First-principles data

TaInO$_{2}$F$_{2}$ (P4/mmm) / HSE (remark: without LO-TO splitting) / highest Γ-point phonon frequency: 555 1/cm
Ti$_{3}$Cu$_{3}$Li$_{5}$GeO$_{12}$ (P-1) / r2SCANh (remark: without LO-TO splitting) / highest Γ-point phonon frequency: 778 1/cm
TiPo2O6 (Aea2) / HSE (remark: without LO-TO splitting) / highest Γ-point phonon frequency: 775 1/cm
AlGa$_{2}$As$_{3}$ (C2) / HSEsol (remark: without LO-TO splitting) / highest Γ-point phonon frequency: 374 1/cm
BaTa2O6 (P-31m) / r2SCANh (remark: without LO-TO splitting) / highest Γ-point phonon frequency: 787 1/cm
graftonite-type Fe$_{3}$P$_{2}$O$_{8}$ / r2SCAN+U (remark: without LO-TO splitting) / highest Γ-point phonon frequency: 1147 1/cm
LuB$_{3}$O$_{6}$ (P6$_{3}$/mmc) / HSE (remark: without LO-TO splitting) / highest Γ-point phonon frequency: 1541 1/cm
Ta$_{2}$AlO$_{6}$ (P4$_{2}$/mnm) / r²SCAN (remark: without LO-TO splitting) / highest Γ-point phonon frequency: 834 1/cm
WMgO$_{4}$ (C2) / r2SCANh (remark: without LO-TO splitting) / highest Γ-point phonon frequency: 988 1/cm; vs measured: WMgO4 (wolframite, P2/c): highest zone-centre phonon = 916.8 cm⁻¹ (single crystal, Raman scattering)
Li2Sc2CO2 (R-3m) / GGA-PBEsol (remark: without LO-TO splitting) / highest Γ-point phonon frequency: 699 1/cm
NbAlMnO$_{5}$ (P-1) / r2SCAN+U (remark: without LO-TO splitting) / highest Γ-point phonon frequency: 929 1/cm
Mn2TiO6 (C2/m) / r²SCAN (remark: without LO-TO splitting) / highest Γ-point phonon frequency: 805 1/cm